Computed values

formula	symmetry	functional	mean atomic volume [A^3/atom]	experiment
AgNiO2 (silver nickel oxide)	P21/c	r2SCAN+U	11	AgNiO2 (R-3m): volume = 11.45 Å³/atom (diffraction)
RbCoI4	P-1	r2SCAN+U+rVV10	42	-
BaCrSi2O6	I4/mmm	r2SCAN+U	14	-
Y12Ni2Sn3	I4/mmm	r2SCAN meta-GGA	28	-
Ni5Ge3	C2/c	r2SCAN meta-GGA	12	-
Bi4FeS7	C2/m	r2SCAN meta-GGA	24	volume = 24.51 Å³/atom (293 K, diffraction)
Ag3PO4 (silver(I) phosphate)	Pmn21	r2SCAN meta-GGA	14	Ag3PO4 (P-43n): volume = 13.68 Å³/atom (diffraction)
TlMnFeS3	Pmm2	r2SCAN meta-GGA	22	-